Calculations on Tl3Pm2TmSe6 (C2/m, no. 12) with r2SCAN+rVV10 yield a volume of 29.2 Å3/atom.

With DFT (r2SCAN), we obtain for Cr8Ir (I4/mmm, no. 139) a volume of 13.2 Å3/atom.

Calculations on InGa5 (P4/mmm, no. 123) with DFT (r2SCAN) yield a volume of 19.3 Å3/atom.

With DFT (r2SCAN), we obtain for Y6PdAl (I4/mmm, no. 139) a volume of 28.4 Å3/atom.

With r2SCAN+rVV10, we obtain for Cs3Al2P3 (P21/m, no. 11) a volume of 29.2 Å3/atom.

Calculations on Li2MnTiSe4 (P2/m, no. 10) with DFT (r2SCAN) yield a volume of 19.3 Å3/atom.

Calculations on NiCo2PdTe6 (R3, no. 146) with DFT (r2SCAN) yield a volume of 22.1 Å3/atom.

With DFT (r2SCAN), we obtain for CeEuAl2O6 (Imm2) a volume of 10.5 Å3/atom.

Calculations on GaSn4Te5 (Immm, no. 71) with r2SCAN+rVV10 yield a volume of 30.3 Å3/atom.

With DFT (r2SCAN), we obtain for Ta5Ru6Sn (P2/m, no. 10) a volume of 15.8 Å3/atom.

Calculations on Ni6Ge2H (Fm-3m, no. 225) with DFT (r2SCAN) yield a volume of 10.0 Å3/atom.

With DFT (r2SCAN), we obtain for UOsGa5 (P4/mmm) a volume of 18.2 Å3/atom.

Calculations on GdS2Br2 (P-1, no. 2) with r2SCAN+rVV10 yield a volume of 31.9 Å3/atom.

Calculations on NiPaSn2S5 (Cmc21, no. 36) with r2SCAN+rVV10 yield a volume of 23.5 Å3/atom.

Calculations on BiMg30MnO32 (P4/mmm, no. 123) with r2SCAN+U yield a volume of 9.7 Å3/atom.

With r2SCAN+rVV10, we obtain for CdC2O2N2H6I2 (P-1) a volume of 15.0 Å3/atom.

Calculations on Rb3Tl3GeO8 (R-3m) with DFT (r2SCAN) yield a volume of 16.7 Å3/atom.

Calculations on Ag2Zr3OF12 (R-3m, no. 166) with DFT (r2SCAN) yield a volume of 12.7 Å3/atom.

In the lab, EuPo (Fm-3m) shows a volume of 37.93 Å³/atom (diffraction). With r2SCAN+rVV10, we obtain for europium polonide (Fm-3m, no. 225) a volume of 37.1 Å3/atom.

With DFT (r2SCAN), we obtain for BaMg3Zn2 (P6/mmm) a volume of 25.0 Å3/atom.

Calculations on Gd5Ge3C (P63/mcm, no. 193) with DFT (r2SCAN) yield a volume of 23.3 Å3/atom.

With DFT (r2SCAN), we obtain for ScZrFeNi (F-43m, no. 216) a volume of 16.0 Å3/atom.

Calculations on La2FeAuN (P4/mmm, no. 123) with DFT (r2SCAN) yield a volume of 20.9 Å3/atom.

With DFT (r2SCAN), we obtain for RhCuZn2 (Fm-3m, no. 225) a volume of 12.9 Å3/atom.